Computed values

formula; symmetry; lab value; theory; bulk modulus [GPa]
Fe10O11; P-1; -; r2SCAN+U; 164
Sc2Ir2Al; No. 71; -; DFT-r2SCAN; 154
CoMoC2O4N2H8; No. 14; -; r2SCAN+rVV10; 24
Zr3PbC; No. 63; -; DFT-r2SCAN; 123
CrTaO4; No. 109; CrTaO4 (alloy, P42/mnm): bulk modulus 181 GPa; DFT-r2SCAN; 234
Ba3Ir2O9; No. 167; -; DFT-r2SCAN; 79
TbGa3(BO3)4; No. 155; -; DFT-r2SCAN; 197
double perovskite Ba2ZnUO6; -; -; DFT-r2SCAN; 122
Gd8InAl7O24; No. 2; -; DFT-r2SCAN; 199
Gd2CF2; No. 164; -; DFT-r2SCAN; 119
KAu2Cd3; No. 12; -; DFT-r2SCAN; 37
BaCrN2; No. 129; -; DFT-r2SCAN; 113
ScFe6Ga6; Immm; -; DFT-r2SCAN; 131
Nb; -; bulk modulus 170.3 GPa (bcc, polycrystal, 298 K); DFT-r2SCAN; 176
LiSb3O4I2; No. 38; -; r2SCAN+rVV10; 52
AgCuAl2S4; No. 121; -; r2SCAN+rVV10; 84